Simulation summary

formula & space group & case & method & remark & result & observed \\
\hline
antiperovskite Ca3NSb & - & ε_[001] = -0.8%, uniaxial & DFT (PBEsol) & doubtful: the gap is so narrow that the bands may be inverted & hole eff. mass (directional harmonic avg.) 0.141 m_0 & - \\
cubic CdTe & - & - & LAK & - & hole eff. mass (directional harmonic avg.) 0.213 m_0 & hole mass 0.63 m_e (zincblende, 300 K) \\
B2NP & P-4m2 & - & GFN1-xTB (tight binding) & - & hole eff. mass (directional harmonic avg.) 0.441 m_0; Hill-averaged shear modulus G_H 191.6 GPa; Hill-averaged Young's modulus 454.6 GPa; elastic stiffness constant C11 524.6 GPa; elastic stiffness constant C12 59.19 GPa & - \\
wurtzite ZnS & - & - & r2SCAN meta-GGA & - & hole eff. mass (directional harmonic avg.) 0.475 m_0 & hole mass 1.4 m_e (along c, top) \\
rock-salt BaS & Fm-3m & - & PBE+D3(BJ)+SOC & - & hole eff. mass (directional harmonic avg.) 0.564 m_0 & - \\
half-Heusler ScNiSb & - & under an applied pressure of 2.5 GPa & LDA (VWN) & doubtful: the gap is so narrow that the bands may be inverted & hole eff. mass (directional harmonic avg.) 0.362 m_0 & - \\
BGaP2 & P-4m2 & - & DFT (PBE) & - & hole eff. mass (directional harmonic avg.) 0.244 m_0 & - \\
InBN2 & P-4m2 & - & WC & - & hole eff. mass (directional harmonic avg.) 0.290 m_0 & - \\
NaTlO2 & R-3m & under an applied pressure of 4.5 GPa & DFT (PBEsol) & - & hole eff. mass (directional harmonic avg.) 1.059 m_0 & - \\
BaCu2Se2 & I4/mmm & biaxial ε_∥ = -1.5%, (001) plane & DFT (PBEsol) & doubtful: the gap is so narrow that the bands may be inverted & hole eff. mass (directional harmonic avg.) 0.184 m_0 & - \\
InGa2AlP4 & P-4m2 & - & SCAN & - & hole eff. mass (directional harmonic avg.) 0.250 m_0 & - \\
rock-salt CsF & Fm-3m & under an applied pressure of 3 GPa & TASK & - & hole eff. mass (directional harmonic avg.) 1.671 m_0 & - \\
MgCdSe2 & R-3m & in the MgZnSe2 lattice & DFT (PBE) & doubtful & hole eff. mass (directional harmonic avg.) 0.581 m_0 & - \\
BN & F-43m & +0.5% biaxial strain in the (111) plane & WC & - & hole eff. mass (directional harmonic avg.) 0.525 m_0 & - \\
HAlO2 & Pmn21 & +1.5% biaxial strain in the (001) plane & DFT (PBE) & doubtful & hole eff. mass (directional harmonic avg.) 1.990 m_0 & - \\
In3AlN4 & R-3m & - & LAK & doubtful & hole eff. mass (directional harmonic avg.) 0.699 m_0 & - \\
fluorite-type BaF2 & - & - & GLLB-SC & - & hole eff. mass (directional harmonic avg.) 7.281 m_0 & - \\
TiSiC2 & P3m1 & - & TPSS & - & hole eff. mass (directional harmonic avg.) 0.378 m_0 & - \\
ZnSiN2 & P3m1 & - & PBE+D3(BJ) & - & hole eff. mass (directional harmonic avg.) 0.693 m_0; Hill-averaged shear modulus G_H 91.83 GPa; Hill-averaged Young's modulus 234.6 GPa; elastic stiffness constant C11 307.6 GPa; elastic stiffness constant C12 116.5 GPa & - \\
cubic perovskite RbZnF3 & Pm-3m & - & r2SCAN meta-GGA & doubtful & hole eff. mass (directional harmonic avg.) 1.141 m_0 & - \\
CaMg2Bi2 & P-3m1 & - & PBEsol+D3(BJ) & - & hole eff. mass (directional harmonic avg.) 0.125 m_0 & hole mass 0.46 m_e (single crystal, density-of-states mass from room-temperature Seebeck and Hall data) \\
Na8SO3 & Pm-3m & - & DFT (PBE) & doubtful & hole eff. mass (directional harmonic avg.) 5.239 m_0 & - \\
Al3P2As & I-4m2 & in the Ga3P2As lattice & DFT (PBEsol) & - & hole eff. mass (directional harmonic avg.) 0.310 m_0 & - \\
rock-salt MgO & - & [001]–[110] shear strain: +1.5% & DFT (PBEsol) & - & hole eff. mass (directional harmonic avg.) 0.896 m_0; Hill-averaged shear modulus G_H 124.8 GPa; Hill-averaged Young's modulus 296.1 GPa; ΔE vs. the undeformed cell 0.944 meV/atom; shear stress component 2.163 GPa & MgO (Fm-3m): Young's modulus 310 GPa (at room temperature, on a single crystal); MgO (periclase, Fm-3m): shear modulus 131 GPa (298 K, isotropic aggregate (VRH)) \\
MgZnO2 & P-4m2 & +2% biaxial strain in the (100) plane & SCAN & - & hole eff. mass (directional harmonic avg.) 0.899 m_0; ΔE vs. the undeformed cell 7.020 meV/atom; average in-plane normal stress (+ tensile, − compressive) 4.931 GPa & - \\
Ga2AlP3 & I-4m2 & - & DFT-LDA & - & hole eff. mass (directional harmonic avg.) 0.246 m_0 & - \\
NaInO2 & R-3m & - & PBEsol+D3(BJ) & doubtful & hole eff. mass (directional harmonic avg.) 1.402 m_0 & - \\
beta-cristobalite SiO2 & I-42d & under an applied pressure of 4 GPa & DFT (PBEsol) & doubtful & hole eff. mass (directional harmonic avg.) 5.129 m_0 & - \\
MgZn3Te4 & I-42m & - & DFT (PBE) & - & hole eff. mass (directional harmonic avg.) 0.218 m_0 & - \\
Ga3AlSb4 & P-43m & - & DFT-LDA & - & hole eff. mass (directional harmonic avg.) 0.067 m_0 & - \\
Ga3AlAs4 & I-42m & - & DFT (PBEsol) & - & hole eff. mass (directional harmonic avg.) 0.114 m_0 & - \\
rock-salt RbBr & Fm-3m & - & DFT (PBEsol) & - & hole eff. mass (directional harmonic avg.) 1.337 m_0; Hill-averaged shear modulus G_H 6.95 GPa; Hill-averaged Young's modulus 17.90 GPa; elastic stiffness constant C11 33.68 GPa; elastic stiffness constant C12 4.15 GPa & shear modulus 6.5 GPa (polycrystal, 298 K), Young's modulus 17 GPa (polycrystal, 298 K), C11 31.5 GPa, C12 4.93 GPa (fcc, single crystal, 300 K, adiabatic, ultrasonic) \\